Computed values

DFT-r2SCAN predicts that Ca2LaAlO (P4/mmm, tetragonal) has a volume of 24 Å³/atom. EAM (force field) gives Mg3Pd6Ag2Au (C2/m, monoclinic) ((001) plane strained biaxially by -0.8%) (remark: doubtful: it relaxed to a cell whose proportions differ from the given one's by over 8%) a volume of 17 Å³/atom. DFT (LDA) predicts that K2PCl5 (I4mm, tetragonal) has a volume of 25 Å³/atom. DFT-PBEsol predicts that rock-salt TiC (Fm-3m) (+0.5% uniaxial strain along [110]) has a volume of 10 Å³/atom. As measured, unstrained TiC (Fm-3m) has a volume of 10.13 Å³/atom (diffraction).